Simulation summary

Crystal	Space group	System	Method	Remark	Result	measured
C15 TiCo2	-	-	r2SCAN	-	ΔHf -0.2 eV per atom	-
AuCu5Sn6	P-3m1	-	r2SCAN	-	volume 19 Å³/atom	-
TiTa2NiSi4	Pmm2, #25	-	r2SCAN	doubtful: it relaxed to a cell whose proportions differ from the given one's by over 8%	softest optical mode frequency at q = 0 (negative if unstable) -89.73 cm-1	-
ZnPb3O4	Amm2, #38	-	HSE06	doubtful: two programs disagree under PBEsol	average Pb-site bond length (4 nearest neighbors) 2.409 Å	-
Ca3Al3Sn2NbO14	P321, #150	-	MACE-MPA-0 (machine-learned potential)	-	ΔHf -2.7 eV per atom	-
HfTi7N8O4	Imm2, #44	-	MACE-MPA-0 (machine-learned potential)	-	bulk modulus B0 145 GPa	-
Mg2CrN3	C2/c, #15	on the lattice of Mg2WN3	r2SCAN	-	net magnetization 0.2 Bohr magnetons per atom	-
MgK2SiSe4	I-42m, #121	-	HSE06	-	volume 32 Å³/atom	-
Ni2TeSe3	C2/m, #12	-	r2SCAN+D3(BJ)	-	ΔHf -0.3 eV per atom	-
C7H6ClNO4S	P-1, #2	-1.5% uniaxial strain along [001], other dimensions held	HSE12	-	calculated Eg 4.0 eV	-
C10H2CuF12O4	P-1	at 2 GPa	rVV10	-	softest optical mode frequency at q = 0 (negative if unstable) 41.02 cm-1	-
C5H11NO5	Cc, #9	-	r2SCAN+D3(BJ)	-	volume 8 Å³/atom	volume 8.36 Å³/atom (122 K, diffraction)